Computed values

Compound  Symmetry  Case  measured  Functional  Remark  Result
Gd<sub>8</sub>IrTa<sub>7</sub>O<sub>32</sub>  C2, no. 5  -  -  DFT (r2SCAN)  the magnetic order is undecided  max. atomic moment 6.87 μ_B; magnetisation μ<sub>0M</sub> 0.50 T; E(lowest non-FM order) − E(FM) -4 meV per magnetic atom
Lu<sub>2</sub>Co(SeO<sub>4</sub>)<sub>2</sub>(TeO<sub>3</sub>)<sub>2</sub>  P-1, no. 2  -  -  r2SCAN+U  -  calculated min. direct gap 3.71 eV
SrCu<sub>2</sub>O<sub>4</sub>  I4<sub>1</sub>/a, no. 88  -  -  DFT (r2SCAN)  -  formation energy per atom -1.47 eV per atom
Rb<sub>2</sub>AgVTe<sub>4</sub>  Fddd, no. 70  -  -  r2SCAN+rVV10  -  K<sub>0</sub> 18 GPa
BaPaN<sub>2</sub>  Fd-3m, no. 227  -  -  r2SCAN+rVV10  -  atomic volume 17.7 Å^3/atom
BaZn2As2  P-3m1  -  BaZn2As2 (tetragonal ThCr2Si2-type (beta), I4/mmm): band gap = 0.23 eV (ceramic, four-probe dc conductivity)  G0W0 with spin-orbit coupling  -  calculated energy band gap 0.93 eV
NaCa<sub>4</sub>B<sub>3</sub>N<sub>6</sub>  Im-3m, no. 229  -  -  r2SCAN+rVV10  -  formation energy per atom -1.32 eV per atom
Sr<sub>4</sub>GeS<sub>2</sub>  I4<sub>1</sub>/amd, no. 141  neutral S vacancy (V<sub>S</sub>)  -  DFT (r2SCAN)  -  vacancy-induced change in total magnetic moment 0.00 μ_B
CeZr<sub>2</sub>N<sub>4</sub>  C2/m, no. 12  -  -  DFT (r2SCAN)  -  K<sub>0</sub> 197 GPa
Ti<sub>3</sub>TaNbC<sub>4</sub>N(010) surface  Cm, no. 8  -  -  DFT (r2SCAN)  -  E<sub>vac</sub> − E<sub>F</sub> 3.45 eV
Fe<sub>3</sub>Ga<sub>2</sub>(105) surface  I4/mmm, no. 139  -  -  DFT (r2SCAN)  -  surface energy per unit area 1.59 J/m2
AgCu<sub>2</sub>AsTe<sub>4</sub>(112) surface  I-42m, no. 121  -  -  RPBE  -  E<sub>ads</sub>(O) from RPBE 1.53 eV
WMoB4  P-6m2  (10-10) surface  -  DFT (r2SCAN)  -  surface energy per unit area 3.08 J/m2
Mo<sub>6</sub>NiZn<sub>3</sub>N<sub>2</sub>  R32, no. 155  neutral N vacancy (V<sub>N</sub>)  -  DFT (r2SCAN)  -  vacancy-induced change in total magnetic moment 0.00 μ_B
C6H5O3N  P21  -  -  derived from HSE06, and from the study of self-trapping (r2SCAN+rVV10, with the carrier's self-interaction removed), with any spin-orbit correction  -  calculated band gap (including any spin-orbit correction) minus the self-trapped hole level depth 1.87 eV
Cu<sub>2</sub>RuO<sub>5</sub>  I4mm, no. 107  -  -  r2SCAN+U+rVV10  -  max. atomic moment 0.64 μ_B; magnetisation μ<sub>0M</sub> 0.00 T; E(lowest non-FM order) − E(FM) -165 meV per magnetic atom
Au2Mo4S9  P21  (001) surface  -  r2SCAN+rVV10  -  valence band maximum below the vacuum level 5.00 eV
CaBePH  P3m1  -  -  derived from a search for surface states (r2SCAN)  -  fraction of the bulk semilocal band gap retained at the surface 86 %
Zn5Sn2Si3N10  I-4  -  -  r2SCAN+rVV10  -  ρ<sub>calc</sub> 5.76 g cm⁻³; E<sub>hull</sub> (compound itself excluded from the hull) 32 meV atom⁻¹; cohesive energy (E<sub>coh</sub>) 4.53 eV per atom
La<sub>5</sub>Si<sub>3</sub>  I4/mcm, no. 140  -  volume = 28.05 Å³/atom (diffraction)  DFT (r2SCAN)  -  atomic volume 28.2 Å^3/atom
CoNi<sub>2</sub>  P6<sub>3</sub>/mmc, no. 194  -  -  DFT (r2SCAN)  -  K<sub>0</sub> 217 GPa
La<sub>2</sub>CuNbO<sub>6</sub>  P2<sub>1</sub>/c, no. 14  -  -  DFT (r2SCAN)  -  ρ<sub>calc</sub> 6.44 g cm⁻³; E<sub>hull</sub> (compound itself excluded from the hull) 94 meV atom⁻¹; cohesive energy (E<sub>coh</sub>) 6.50 eV per atom
Zr<sub>3</sub>Bi<sub>2</sub>I<sub>2</sub>  R-3m, no. 166  -  -  a learned potential, on a structure that the potential relaxed and DFT didn't  -  MLIP-relaxed volume (no DFT relaxation) 27.74 Å^3/atom; energy of formation ΔE<sub>f</sub> from a machine-learned interatomic potential at the geometry optimized with that potential rather than DFT -0.617 eV per atom; MLP-predicted formation energy with respect to competing phases for a structure relaxed by the MLP only, without DFT 118 meV atom⁻¹
Ta<sub>2</sub>RuAu  P4/nmm, no. 129  -  -  DFT (PBEsol)  -  formation energy per atom -0.21 eV per atom